Ba5CaO6 (P-3m1) by r2SCAN meta-GGA -> volume 19.9 Å³ per atom
Pt2LaGe2 (P4/nmm) by r2SCAN meta-GGA -> volume 19.5 Å³ per atom
Sr12O11(111) (P4/mmm) by r²SCAN+rVV10 -> surface energy 0.66 J/m²
Sc2La2BaO7 (P4_2/mnm) by r2SCAN meta-GGA -> density 5.85 g/cm³, energy above competing phases -25 meV/atom, cohesive energy 6.84 eV/atom
PtSeS (P3m1) by r²SCAN+D4 -> volume 20.1 Å³ per atom
KCuSc2Te4 (R3m) by r²SCAN+rVV10 -> volume 28.9 Å³ per atom
LaZn3P3 (P63/mmc) by r²SCAN+rVV10 -> energy of formation -0.74 eV per atom
AlGaPd2 (R-3) by r2SCAN meta-GGA -> density 8.88 g/cm³, energy above competing phases 17 meV/atom, cohesive energy 4.43 eV/atom, states at Fermi level 0.20 per eV per atom
WAlO4 (C2/m), without spin polarization by r2SCAN meta-GGA -> energy of formation -2.71 eV per atom
InPdSm (P-62m) by r2SCAN meta-GGA -> volume 22.6 Å³ per atom
CuLaOSe (P4/nmm) by HSE06 hybrid DFT -> computed band gap 2.68 eV [expt.: band gap = 2.8 eV (powder, diffuse reflectance absorption edge)]
neutral OV in zinc-blende SiC at a lattice strain of (+2, +2, −1.5)% by ΔSCF r²SCAN -> zero-phonon line 0.9658 eV
NaB2O2N(100) (Fmm2) by r²SCAN+rVV10 -> ionization potential 4.87 eV
InTlCl2 (Fm-3m) by HSE06 hybrid DFT -> computed least direct gap 2.12 eV
NiCoZrSi2 (P4/nmm) by r2SCAN meta-GGA -> volume 13.4 Å³ per atom
rock-salt LaN by GGA-PBE -> energy of formation -1.27 eV per atom [expt.: formation enthalpy = -301.5 kJ/mol, or -1.562 eV/atom (298 K)]
LiSbClF5 (P1) by r²SCAN+rVV10 -> holes' distance to the next band at their edge 0.24 eV, electrons' least distance to the next band, among the states near their edge 4.37 eV, holes' least distance to the next band, among the states near their edge 0.07 eV
LuDyS3 (Pnma) by r2SCAN meta-GGA (remark: 4f moments left out) -> net moment 0.00 μB per atom
Nb3Se2S4 (P-6m2) by GGA-PBE -> energy of formation -0.99 eV per atom
10^17 cm⁻³ As-doped ZnTe from growth at 800 °C and anion share 0.4 by VASP (PBEsol with hybrid band edges) -> log10 of the holes per cm³ 16.99, log10 of the compensating charge per cm³ 13.22, log10 of the solubility per cm³ 18.94, supersaturation -0.818 eV
⅓ CH3 + ⅓ Cl + ⅓ SiH3 on Si(111) at −3% strain by our DFT code (LDA) -> grafting energy -0.232 eV per site
defect chalcopyrite Ga2ZnTe4 (I-4) by r²SCAN+rVV10 -> computed band gap 1.38 eV [expt.: band gap = 1.35 eV (defect chalcopyrite, 298 K)]
FeB-type LaSi by r2SCAN meta-GGA -> volume 25.9 Å³ per atom [expt.: volume = 25.16 Å³/atom (diffraction)]
YOAt (C2/m) by HSE06+D3 -> computed least direct gap 3.58 eV, density 6.80 g/cm³, energy above competing phases 35 meV/atom